Calculated properties

Q: What does hybrid DFT (HSE06) give for orthorhombic ZnAsP (space group I212121) (constrained to the CdAsP lattice)?
A: The calculated direct gap E_g,dir is 1.575 eV.

Q: What does MGGAC give for orthorhombic In4AlP4Sb (space group Imm2) (at 1 gigapascals)?
A: The average electron effective mass is 0.17 m0.

Task: estimate the DFT-PBEsol result for monoclinic LaHO2 (space group P21/m).
Answer: atomic volume 13 Å3/atom

Task: estimate the DFT (LDA) result for trigonal SrCu2SnSb2 (space group P-3m1).
Answer: density of states within about 0.2 eV of the Fermi energy 0.185 states/eV per atom, Hill-averaged shear modulus G_H 28.22 GPa, Young's modulus E in the Hill approximation 73.58 GPa, elastic stiffness coefficient c11 120.6 GPa, elastic stiffness coefficient c12 64.04 GPa and elastic stiffness coefficient c13 45.47 GPa

Task: estimate the WC result for orthorhombic Ta3Ti2W3 (space group Immm) ([001] axis strained uniaxially by +1.6%).
Answer: calculated electronic band gap 0.0 eV

Task: estimate the DFT (r2SCAN) result for rhombohedral NiAg2Cu4 (space group R3m).
Answer: net magnetic moment μ 0.1 μB per atom

Task: estimate the DFT-PBEsol result for tetragonal Ca2Ti2As2OCl2 (space group I4/mmm) ((001) in-plane biaxial strain of -1.5%).
Answer: net magnetic moment μ 0.0 μB per atom

Task: estimate the DFT (r2SCAN) result for monoclinic TlNbO4 (space group P2/c) (constrained to the InNbO4 lattice).
Answer: calculated electronic band gap 2.8 eV

Q: What does PBEsol+DMFT give for orthorhombic MnFe3PdPt5 (space group Pmm2) (remark: not the ground state)?
A: The largest local d moment surviving at long times in the paramagnet is 3.788 Bohr magnetons and the largest instantaneous d-electron local moment is 3.918 Bohr magnetons.

Q: What does DFT (r2SCAN) give for In7PAs4Sb2 (space group R3m)?
A: The cell parameter a is 4.390 Å, the lattice parameter c is 75.39 Å, the ρ is 5.455 g/cm3, the average nearest-neighbor distance is 2.661 Å, the min. In–1NN distance is 2.567 Å and the maximum distance from In to its first-shell neighbors is 2.837 Å.

Q: What does PET-OMAD-S (machine-learned potential) give for triclinic Sr2Mg2ZnHg3Si4 (space group P1) (remark: doubtful)?
A: The Hill-averaged shear modulus G_H is 24.72 GPa, the Young's modulus E in the Hill approximation is 64.47 GPa, the max. Γ phonon freq. (computed cell) is 345.5 cm-1, the ΔE relative to the Cm ordered structure (39% unlike pairs) is -3.097 meV atom⁻¹, the Poisson's ratio ν_H in the Hill approximation is 0.304 and the v_L (polycrystal) is 3.686 km s⁻¹.

Task: estimate the MACE-MPA-0 (machine-learned potential) result for tetragonal Ba2PrRuO6 (space group P4/mmm).
Answer: K_0 115 GPa

Task: estimate the DFT-PBEsol result for trigonal Sn3Ge2Si (space group P3m1) ((0001) in-plane biaxial strain of +0.75%).
Answer: density of states within about 0.4 eV of the Fermi energy 0.158 states/eV per atom, E_strained − E_unstrained 0.961 meV atom⁻¹ and mean in-plane normal stress in the tension-positive convention 0.762 GPa

Task: estimate the PBEsol+DMFT result for HfTi2Cr2N5 (space group R3m) (+2.4% biaxial strain in the (0001) plane).
Answer: calculated electronic band gap 0.0 eV

Q: What does MACE-MPA-0 (machine-learned potential) give for orthorhombic NbMo3 (space group Immm)?
A: The atomic volume is 16 Å3/atom.

Q: What does GW (G0W0@PBE) give for chalcopyrite LiAlTe2 (constrained to the LiGaTe2 lattice)?
A: The calculated direct gap E_g,dir is 3.224 eV.

Q: What does SevenNet-l3i5 (machine-learned potential) give for Rb3CoH6 (space group Fm-3m) (+1.2% biaxial strain in the (111) plane)?
A: The atomic volume is 17 Å3/atom.

Task: estimate the DFT-PBEsol result for monoclinic Cd4Cu2S5O (space group C2/m) (at 2.5 gigapascals).
Answer: maximum distance from S to its first-shell neighbors 2.269 Å and (V − V_0)/V_0 -3.098 %

Q: What does DFT (LDA) give for trigonal CoAg4Cu3 (space group P3m1) ((10-10) in-plane biaxial strain of -0.75%)?
A: The net magnetic moment μ is 0.2 μB per atom.

Q: What does DFT-PBEsol give for monoclinic Ba2Co2Rh2As3P (space group C2) (at 4.5 gigapascals)?
A: The atomic volume is 19 Å3/atom.

Q: What does MGGAC give for Al4CO4 (space group Cmc21) (+2.25% shear strain between [010] and [100])?
A: The average electron effective mass is 0.41 m0.

Task: estimate the DFT (LDA) result for hexagonal Zr2SC (space group P63/mmc) (constrained to the Nb2SC lattice).
Answer: density of states within about 0.2 eV of the Fermi energy 0.182 states/eV per atom

Task: estimate the DFT-PBEsol result for rhombohedral Si3Al2C2N3 (space group R3m) (at 16 gigapascals).
Answer: calculated electronic band gap 0.0 eV

Measurements on unstrained MgWO4 (P2/c) find a refractive index of 1.988 (at 633 nm, least principal value, prism coupler).
Q: What does DFT-PBEsol give for wolframite-type MgWO4 (space group P2/c) (+0.75% uniaxial strain along [100])?
A: The lowest optical phonon frequency at Γ (imaginary shown as negative) is 100.2 cm-1, the average ε_∞ is 4.419 and the directionally averaged long-wavelength refractive index is 2.102.